{"compound": "Al2B4As3PSb2", "space_group": "Cm, no. 8", "method": "DFT-HSE06", "calculated band gap Eg [eV]": 1.1}
{"compound": "Mg5Cd3C4", "space_group": "P-43m", "method": "DFT-HSE06", "calculated band gap Eg [eV]": 0.7}
{"compound": "Ga2Al4P3Sb3", "space_group": "P3m1, no. 156", "system": "cell parameters taken from Ga2Al4P3As3", "method": "DFT (LDA)", "calculated band gap Eg [eV]": 0.0}
{"compound": "RbBrCl2", "space_group": "R-3m, no. 166", "system": "cell parameters taken from CsBrCl2", "method": "PBE0", "calculated band gap Eg [eV]": 4.5}
{"compound": "In4PBiSb2", "space_group": "R3m, no. 160", "method": "DFT-PBEsol", "calculated band gap Eg [eV]": 0.0}
{"compound": "Ca2Co2AgAuGe4", "space_group": "C222", "method": "DFT-r2SCAN", "remark": "not the ground state", "calculated band gap Eg [eV]": 0.0}
{"compound": "K2ThSnSeS3", "space_group": "Pm, no. 6", "method": "LAK", "calculated band gap Eg [eV]": 1.8}
{"compound": "Ru-Au compound RuAu", "space_group": "P4/nmm, no. 129", "method": "DFT-r2SCAN", "calculated band gap Eg [eV]": 0.0}
{"compound": "BeTe", "space_group": "F-43m", "method": "revPBE0", "calculated band gap Eg [eV]": 3.4, "experiment": "band gap 2.8 eV (zinc blende, 300 K, indirect, optical reflection)"}
{"compound": "Cu2CdSnSeTe3", "space_group": "Cm", "system": "-1.5% uniaxial strain along [010]", "method": "HISS", "calculated band gap Eg [eV]": 1.1}
{"compound": "Ba-Co-Cu compound BaCo2Cu", "space_group": "Cm, no. 8", "method": "DFT-HSE06", "calculated band gap Eg [eV]": 0.0}
{"compound": "Mg2Al2S3Te2", "space_group": "P-3m1, no. 164", "system": "under 4.5 GPa pressure", "method": "r2SCAN+D3(BJ)", "calculated band gap Eg [eV]": 2.4}
{"compound": "Pt-Au-Zn-Hg compound Pt3Au6ZnHg2", "space_group": "Cmm2, no. 35", "system": "biaxial ε∥ = +1%, (100) plane", "method": "DFT-r2SCAN", "calculated band gap Eg [eV]": 0.0}
{"compound": "calcium sulfide (CaS2)", "space_group": "Immm, no. 71", "method": "PBE0-1/3", "calculated band gap Eg [eV]": 2.6}
{"compound": "strontium magnesium copper silicide (SrMgCuSi2)", "space_group": "I-4m2, no. 119", "method": "HISS+SOC", "calculated band gap Eg [eV]": 0.0}
{"compound": "Al2B5N6P", "space_group": "R3m, no. 160", "method": "GFN1-xTB (tight binding)", "calculated band gap Eg [eV]": 0.0}
{"compound": "MgCu2SiS2Se2", "space_group": "Fmm2, no. 42", "method": "DFT-HSE06", "calculated band gap Eg [eV]": 2.4}
{"compound": "Hf2ZrSeTe5", "space_group": "P3m1, no. 156", "system": "under 8 GPa pressure", "method": "r2SCAN+rVV10", "calculated band gap Eg [eV]": 0.0}
{"compound": "strontium nickel fluoride (SrNiF6)", "space_group": "R-3m, no. 166", "system": "under 12 GPa pressure", "method": "DFT-HSE06", "calculated band gap Eg [eV]": 4.1}
{"compound": "Ca-Zr-Ga compound CaZrGa", "space_group": "P4/nmm, no. 129", "method": "DFT-HSE06", "calculated band gap Eg [eV]": 0.0}
{"compound": "Ag2SiTe3", "space_group": "C2/c, no. 15", "method": "HISS", "calculated band gap Eg [eV]": 0.9}
{"compound": "B4N3P", "space_group": "Cm", "system": "-1.5% biaxial strain in the (001) plane", "method": "GW (G0W0@r2SCAN)", "calculated band gap Eg [eV]": 1.7}
{"compound": "Ga4BAs5", "space_group": "R3m, no. 160", "system": "uniaxially strained by -0.5% along [11-20]", "method": "AM05", "remark": "doubtful: the gap is so narrow that the bands may be crossed or inverted", "calculated band gap Eg [eV]": 0.1}
{"compound": "Ta2O5", "space_group": "Cmmm", "system": "+2.4% biaxial strain in the (010) plane", "method": "DFT-PBEsol", "calculated band gap Eg [eV]": 2.0, "experiment": "unstrained Ta2O5 (phase not stated): band gap 3.85 eV (crystalline)"}
{"compound": "low-pressure Mg3BN3", "method": "mBEEF", "calculated band gap Eg [eV]": 2.1}
{"compound": "tantalum vanadium nitride (TaVN)", "space_group": "P31m, no. 157", "method": "DFT-HSE06", "calculated band gap Eg [eV]": 0.0}
{"compound": "ordered Ta0.5Nb0.5Mo4", "space_group": "Cmmm, no. 65", "method": "DFT (LDA)", "calculated band gap Eg [eV]": 0.0}
{"compound": "lithium strontium antimonide (LiSrSb)", "space_group": "P4/nmm, no. 129", "method": "DFT (LDA)", "calculated band gap Eg [eV]": 0.5}
{"compound": "potassium barium tantalum oxide (K2BaTa2O7)", "space_group": "I4/mmm, no. 139", "system": "under 8 GPa pressure", "method": "mBEEF", "calculated band gap Eg [eV]": 2.5}
{"compound": "A15 Ti3Pt", "method": "WC", "calculated band gap Eg [eV]": 0.0, "experiment": "band gap 0 eV (a metal, no gap)"}
{"compound": "lithium cobalt silicide (LiCo2Si)", "space_group": "Fm-3m, no. 225", "method": "HISS", "calculated band gap Eg [eV]": 0.0}
{"compound": "rhodium nickel antimonide (Rh2NiSb)", "space_group": "I4/mmm, no. 139", "method": "HISS", "calculated band gap Eg [eV]": 0.0}